Simulation summary

At the HSE06@PBE level, trigonal Ga2In2SSe3 (P3m1) shows a calculated direct band gap of 1.273 eV.
According to WC, GaN (F-43m) (on the lattice of FeN) has a calculated direct band gap of 3.029 eV. In the lab, unstrained GaN (hexagonal, P63mc) shows a band gap of 3.4 eV.
According to DFT-PBEsol, monoclinic O3SiZn (Cm) (biaxial ε∥ = +1%, (001) plane) has a calculated direct band gap of 1.007 eV.
According to WC, cubic Br6Cs2Se (Fm-3m) (biaxial ε∥ = +1%, (001) plane) has a calculated direct band gap of 2.048 eV.
According to HSE06@PBE, tetragonal Cs3O8Ta (I-42m) (+3% biaxial strain parallel to (110), zero out-of-plane strain) has a calculated direct band gap of 5.403 eV.
At the DFT-PBE level, tetragonal Hf3O8Ti (P-4m2) shows a calculated direct band gap of 2.305 eV.
At the DFT-PBE level, a freestanding sheet of Cl4MgZn shows a calculated direct band gap of 4.848 eV.
According to DFT-PBEsol, θ-Al2O3 (C2/m) (biaxial ε∥ = -2%, (001) plane) has a calculated direct band gap of 5.100 eV. Measurements on unstrained Al2O3 (α, R-3c) find a band gap of 8.7 eV (single crystal).
At the HSE06@PBE level, monoclinic O2Zr (P21/c) (-4.5% biaxial strain parallel to (001), zero out-of-plane strain) shows a calculated direct band gap of 5.881 eV. Experiment gives unstrained O2Zr (monoclinic, P21/c) a smallest direct gap of 5.3 eV (electron energy loss spectroscopy).
At the DFT-r2SCAN level, ScGaAl2N4 (P-42m) (+1.6% biaxial strain in the (001) plane) shows a calculated direct band gap of 3.856 eV.
According to HSE06@PBE, rhombohedral BiLi6Sb (R-3m) (+1% biaxial strain parallel to (0001), zero out-of-plane strain) has a calculated direct band gap of 1.655 eV.
According to DFT-HSE06, a freestanding sheet of Bi2SeTe2 has a calculated direct band gap of 1.706 eV.
According to DFT-r2SCAN, tetragonal GeHf3O8 (P-4m2) has a calculated direct band gap of 1.442 eV.
According to DFT-PBE, GeSiO4 (Cmmm) (-1.5% biaxial strain in the (001) plane) has a calculated direct band gap of 3.313 eV.
At the HSE06@PBE level, monoclinic GeN8Si5 (Pm) shows a calculated direct band gap of 5.605 eV.
At the HSE06@PBE level, tetragonal O4TaY (I-4m2) (biaxial ε∥ = +0.8%, (001) plane) shows a calculated direct band gap of 4.856 eV. When unstrained O4TaY (C2/c) is measured, the band gap is 5.0 eV (transmittance).